monoclinic C7H7Br [P2_1, no. 4] by r2SCAN+rVV10 → cell volume per atom 10.4 A^3/atom; vs measured: volume = 11.23 Å³/atom (150 K, diffraction)
SrYIn2 [P4/mmm] by r2SCAN → cell volume per atom 29.4 A^3/atom
L12 Pd3Pt by r2SCAN → cell volume per atom 15.0 A^3/atom
monoclinic Rh6SiB3 [P2_1/m, no. 11] by r2SCAN → cell volume per atom 11.9 A^3/atom
CaScMg2Pd4 [R-3m] by r2SCAN → cell volume per atom 17.9 A^3/atom
monoclinic CoAlTeO6 [C2/c, no. 15] by r2SCAN+U → cell volume per atom 10.1 A^3/atom
TaSe2 [Pm] by r2SCAN+rVV10 → cell volume per atom 22.3 A^3/atom; vs measured: TaSe2 (P63/mmc): volume = 21.67 Å³/atom (diffraction)
monoclinic Pd6Pt2Sn [C2/m, no. 12] by r2SCAN → cell volume per atom 15.4 A^3/atom
monoclinic Ba3ErNp2O9 [Cm, no. 8] by r2SCAN → cell volume per atom 16.6 A^3/atom
Co3OF5 [Pmn21] by r2SCAN+U → cell volume per atom 11.2 A^3/atom
AgBrF [C2/c] by r2SCAN → cell volume per atom 22.0 A^3/atom
tetragonal V5GeSi2 [I4/mcm, no. 140] by r2SCAN → cell volume per atom 13.2 A^3/atom
orthorhombic Pa2GeS6 [Pnnm, no. 58] by r2SCAN+rVV10 → cell volume per atom 25.4 A^3/atom
orthorhombic ErTmAg2Te4 [Cmm2, no. 35] by r2SCAN+rVV10 → cell volume per atom 28.4 A^3/atom
orthorhombic CeGd2TaO7 [Cmcm, no. 63] by r2SCAN+U → cell volume per atom 14.0 A^3/atom
monoclinic K4LaPu3O12 [C2/m, no. 12] by r2SCAN+U → cell volume per atom 16.1 A^3/atom
orthorhombic CaLa3Se4 [Cmmm, no. 65] by r2SCAN+rVV10 → cell volume per atom 27.6 A^3/atom
rhombohedral La8GeAs3Te4 [R-3m, no. 166] by r2SCAN+rVV10 → cell volume per atom 31.7 A^3/atom
monoclinic AgIBr4 [C2/c, no. 15] by r2SCAN+rVV10 → cell volume per atom 32.6 A^3/atom
tetragonal Mg30NiTiO32 [P4/mmm, no. 123] by r2SCAN+U → cell volume per atom 9.4 A^3/atom
Ba5RhBr5 [C2/m] by r2SCAN+rVV10 → cell volume per atom 40.2 A^3/atom
tetragonal Ca2Cu3AgGa4 [P-4m2, no. 115] by r2SCAN → cell volume per atom 18.1 A^3/atom
CrSbSe4 [C2/m] by r2SCAN+rVV10 → cell volume per atom 23.9 A^3/atom
cubic PtBi3 [Im-3, no. 204] by r2SCAN+rVV10 → cell volume per atom 29.9 A^3/atom